formula	symmetry	system	method	volume [Å³/atom]	measured
triclinic C₁₈H₂₂P₂O₄	#2	-	SevenNet-0+D3(BJ) (machine-learned potential)	9.7	-
tetragonal copper gold aluminum selenide CuAuAl₂Se₄	#82	under an applied pressure of 2 GPa	MACE-MPA-0 (machine-learned potential)	22.9	-
trigonal magnesium niobium oxide Mg₄Nb₂O₉	#143	-	HSE06	10.9	Mg4Nb2O9 (P-3c1): volume 10.79 Å³/atom (diffraction)
trigonal cadmium aluminum tin oxide CdAl₂SnO₆	#164	biaxially strained by -1% in the (0001) plane	r²SCAN+D3(BJ)	11.6	-